{"formula": "AgRu", "sg": "Pm-3m, #221", "xc": "DFT-LDA", "density of states N(E) averaged over approximately E_F ± 0.2 eV [states/eV per atom]": 1.443, "⟨v_F⟩ [10⁵ m/s]": 3.760}
{"formula": "KBe2BO3F2", "sg": "R32", "case": "started as C2", "xc": "SevenNet-l3i5+D3(BJ) (machine-learned potential)", "ΔH_f [eV atom⁻¹]": -2.9}
{"formula": "ordered Sc0.4In0.4Al0.2N", "sg": "R3m, #160", "xc": "TASK", "average electron effective mass [m_0]": 0.49}
{"formula": "Cu2CoI4", "sg": "Fmm2, #42", "xc": "r²SCAN", "remark": "doubtful: two programs disagree under PBEsol", "imaginary part of the refractive index at 589 nm": 0.559}
{"formula": "ordered NaMg0.5Zn0.5F3", "sg": "R3, #146", "xc": "r²SCAN", "calculated bandgap energy [eV]": 5.7}
{"formula": "UPd2Si2", "sg": "I4/mmm", "xc": "SevenNet-l3i5 (machine-learned potential)", "average volume per atom [Å^3/atom]": 17, "measured": "volume = 17.67 Å³/atom (diffraction)"}
{"formula": "TlPbBr3", "sg": "Pnma, #62", "xc": "HSE", "average volume per atom [Å^3/atom]": 35}
{"formula": "ordered Ba0.5Ca0.5Al2Se2Te2", "sg": "C222, #21", "xc": "SCAN", "median of the optical transition energies [eV]": 5.460}
{"formula": "CdSc2S4", "sg": "R-3m", "xc": "PET-MAD-S 1.6+D3(BJ) (machine-learned potential)", "elastic stiffness c44 [GPa]": 12.53, "Poisson's ratio (Hill)": 0.279}
{"formula": "PbCdSeTe", "sg": "P-4m2, #115", "xc": "HLE17", "average electron effective mass [m_0]": 0.37}
{"formula": "Sr4Ag3Sn", "sg": "Pmm2, #25", "case": "+2% equibiaxial strain in (001)", "xc": "r²SCAN", "average volume per atom [Å^3/atom]": 33}
{"formula": "Ta8Co", "sg": "I4/mmm, #139", "xc": "r2SCAN+rVV10", "average volume per atom [Å^3/atom]": 17}
{"formula": "W2MoCo3", "sg": "Pmm2", "case": "-1.2% biaxial strain in the (010) plane", "xc": "GGA-PBEsol", "average volume per atom [Å^3/atom]": 13}
{"formula": "In4Al3P6Sb", "sg": "R3m, #160", "xc": "GGA-PBEsol", "remark": "without LO-TO splitting", "highest optical phonon frequency at Γ [1/cm]": 443}
{"formula": "FeGa6Ge2", "sg": "P-62m, #189", "xc": "LDA (VWN)", "density of states N(E) averaged over approximately E_F ± 0.2 eV [states/eV per atom]": 0.382}
{"formula": "C4H5N3O5", "sg": "P-1, #2", "case": "-2.4% equibiaxial strain in (001)", "xc": "rVV10", "average volume per atom [Å^3/atom]": 9, "measured": "unstrained C4H5N3O5 (P-1): volume = 9.84 Å³/atom (170 K, diffraction)"}
{"formula": "MnFeIn", "sg": "Pnma, #62", "xc": "GGA-PBEsol", "mass per unit volume [g/cm3]": 8.458, "mean nearest-neighbour distance [angstrom]": 2.574, "unit cell dimension a [angstrom]": 5.287, "b [angstrom]": 4.191, "cell length c [angstrom]": 7.997, "mean distance between the indium site and the 12 closest atoms [angstrom]": 2.811}
{"formula": "FeRh2Ag", "sg": "P4/mmm, #123", "xc": "SevenNet-0 (machine-learned potential)", "remark": "not the ground state; doubtful: it relaxed to a cell whose proportions differ from the given one's by over 8%", "bulk modulus B_0 [GPa]": 143}
{"formula": "carbon dioxide (CO2)", "sg": "Pnma, #62", "case": "at a pressure of 3 GPa", "xc": "HSE06+D3", "min. optical phonon freq. at Γ (imag. as negative) [1/cm]": 55.29}
{"formula": "Ba2Nb5O9", "sg": "P4/mmm, #123", "xc": "r²SCAN", "average volume per atom [Å^3/atom]": 13, "measured": "volume = 13.29 Å³/atom (diffraction)"}
{"formula": "Hf5Fe4Al", "sg": "P4/mmm", "xc": "MACE-MPA-0 (machine-learned potential)", "modulus of rigidity (Hill average) [GPa]": 60.93, "E_Hill [GPa]": 158.3, "elastic stiffness c11 [GPa]": 239.1, "elastic stiffness c12 [GPa]": 64.24, "elastic stiffness c13 [GPa]": 103.5, "elastic stiffness c33 [GPa]": 165.5}
{"formula": "GaCoF6", "sg": "R-3, #148", "xc": "CHGNet 0.3.0 (machine-learned potential)", "average volume per atom [Å^3/atom]": 12}
{"formula": "Nb2PbC", "sg": "P63/mmc, #194", "xc": "GGA-PBEsol", "average volume per atom [Å^3/atom]": 16}
{"formula": "NiPtSi2", "sg": "Pmn21", "xc": "HSE", "average volume per atom [Å^3/atom]": 13}